DFT results

lead zirconium oxide (PbZrO3) [P4mm, no. 99]; PBEsol; cell volume per atom 14 Å³ per atom; vs measured: PbZrO3 (Pbam): volume 14.25 Å³/atom (300 K, diffraction)
ZrHf5N6 [P2/m, no. 10]; r2SCAN; length of lattice vector a 5.551 angstrom; lattice constant b 3.194 angstrom; cell parameter along the c axis 7.840 angstrom; density ρ 12.76 g/cm3; mean nearest-neighbour (NN) spacing 2.242 angstrom; cell angle beta (conventional cell) 90.11 degrees
GeSe, sheet; PET-OMAD-S (machine-learned potential); average in-plane Young's modulus Y2D 38.16 N/m
Sb3AsSe3 [R3m, no. 160], ε_[1-100] = -1.2%, uniaxial; PBE+D3(BJ); cell volume per atom 28 Å³ per atom
aluminium nitride (AlN), +1.5% biaxial strain parallel to (0001); PBEsol; static εr 9; vs measured: unstrained AlN (2H, P63mc): static permittivity 8.5
molybdenum monoarsenide (MoAs) [P63/mmc, no. 194]; revTPSS; electronic DOS in a window of about ±0.2 eV centered on the Fermi energy 0.465 states/eV per atom
AlTi4C2As [P-6m2, no. 187], ε_[1-100] = +3%, uniaxial; r2SCAN; mean strain normal to the load axis -0.828 %
GeSi11 [P3m1, no. 156]; PBEsol; cell volume per atom 20 Å³ per atom